With r2SCAN meta-GGA, we obtain for ordered Mg0.25Zn0.75Te (I-42m) a mean atomic volume of 29.8 Å^3/atom.

With r2SCAN meta-GGA, we obtain for Mg2Pd9Be7 (Cmmm) an enthalpy of formation of -0.57 eV atom⁻¹.

Calculations on ZnScInSnO6 (R3) with G0W0 with spin-orbit coupling yield a calculated band gap Eg of 4.38 eV.

When Si3N4 (Fd-3m) is measured, the band gap is 4.8 eV (c (cubic)). With r²SCAN+rVV10, we obtain for gamma-Si3N4 (Fd-3m) a calculated band gap Eg of 4.00 eV.

Calculations on Tl2SrCdF6 (Pmma) (ion: Mn2+, site: Sr) with a hybrid's calculation of manganese's light (HSE06 ΔSCF on r²SCAN+U's structure, scaled to measurement) yield a Mn²⁺ emission energy of 2.18 eV.

Calculations on Li on Be's site in ZnBe4Se5 (P21) with r²SCAN+rVV10, against HSE06's band edges yield a depth of the impurity acceptor level above the top of the valence band of 0.34 eV and a deepest defect transition level, from the nearer of the VBM and CBM of 0.34 eV.

With r2SCAN meta-GGA, we obtain for TiMoN2 (P63/mmc) a mass per unit volume of 7.30 g/cc, an energy relative to competing phases of 113 meV/atom, a cohesive energy Ec of 6.10 eV atom⁻¹ and a total DOS at the Fermi energy of 0.46 per eV per atom.

Calculations on the (103) facet of Fe4CoAl (P4/mmm) with r2SCAN meta-GGA yield a surface energy of 2.31 J/m².

With r2SCAN meta-GGA, we obtain for Zr3SnO8 (P-43m) a magnetization M of 0.00 μ_B/atom.

Calculations on TiMnFe4Si2 (P4/mmm) with r2SCAN meta-GGA yield a shear modulus of 146 GPa and a Young's modulus of 366 GPa.

With r2SCAN meta-GGA, we obtain for Na11Zr24N36 (P-31m) a mass per unit volume of 5.24 g/cc, an energy relative to competing phases of 30 meV/atom, a cohesive energy Ec of 6.09 eV atom⁻¹ and a total DOS at the Fermi energy of 0.21 per eV per atom.

Calculations on the (010) facet of CaCd3(OH)S3Cl (Pmc21) with HSE06, as a correction to r²SCAN+rVV10 yield a HSE06 ionisation potential (IP) for the lowest-energy facet of 7.84 eV and a HSE06 electron affinity of 5.46 eV.

Calculations on Ba5Ru2O9I2 (P63/mmc) with HSE06 hybrid DFT yield a calculated band gap Eg of 2.82 eV.

Calculations on CuNbWO6 (R3) with r²SCAN+U yield a mass per unit volume of 6.70 g/cc and an energy relative to competing phases of 44 meV/atom.

With r2SCAN meta-GGA, we obtain for Ni3InPbS2 (R-3m) an enthalpy of formation of -0.43 eV atom⁻¹.

With r2SCAN meta-GGA, we obtain for KBa3SiS3 (I-43m) an enthalpy of formation of -1.78 eV atom⁻¹.